Formula	Symmetry	lab value	Functional	V/N [Å³ per atom]
SnMgCa3Te5	Imm2	-	r²SCAN+rVV10	31
Pb4Ta3Ti6C6Sb2	C2/m	-	r²SCAN	17
Ti5S2	I4/mmm	-	r²SCAN+rVV10	16
Pd6TaHf	P63/mmc	-	r²SCAN	15
W5Nb4Ta12NaTeSe	Amm2	-	r²SCAN	18
Lu3C2	C2/m	-	r²SCAN	18
Pt2B	Pa-3	-	r²SCAN	13
Ti4SiB7	Pmmm	-	r²SCAN	9
RhLaGe	P4/nmm	-	r²SCAN	22
In2Cd2Te5	C2	-	r²SCAN+rVV10	35
MgGeTeO6	P-31c	-	r²SCAN+rVV10	11
NiSmSi2	Cmcm	-	r²SCAN	17
Rb8Sr8BiV7O32	P1	-	r²SCAN	16
GeTaMoO6	P42nm	-	r²SCAN+U+rVV10	11
Pd5SnTe2	I4/mmm	-	r²SCAN	20
AlCrO3	R3c	-	r²SCAN	9
Al3Pt2Er	P6/mmm	-	r²SCAN	17
Cu13O7	C2/m	-	r²SCAN+U+rVV10	13
W2CaSrO8	P-1	-	HSE06	18
Sr16Sn7WO32	P2/m	-	r²SCANh	15
SnPbTa6Zr3C7	P-3m1	-	r²SCAN	14
Sr2ZnTaO5F	Pc	-	r²SCAN	13
IrBa2KO6	P21/c	-	r²SCAN+rVV10	16
Ti4Cu3Te8	P-3m1	-	r²SCAN	23
Re3GaN6	P6322	-	r²SCAN	11
Ba4GeO	I4mm	-	r²SCAN	40
Mo2Mg3O9	Pnma	-	r²SCAN	14
InZnAg3	P-1	-	r²SCAN	18
ZnAl2O4 spinel	Fd-3m	volume = 9.44 Å³/atom (diffraction)	HSEsol	9
TcCuO4	P3121	-	r²SCAN+U+rVV10	15
Tl2TeO3	P-1	Tl2TeO3 (Pban): volume = 20.17 Å³/atom (298 K, diffraction)	r²SCAN	22
HgCdZnS3HCl	P-1	-	HSE06+D3	22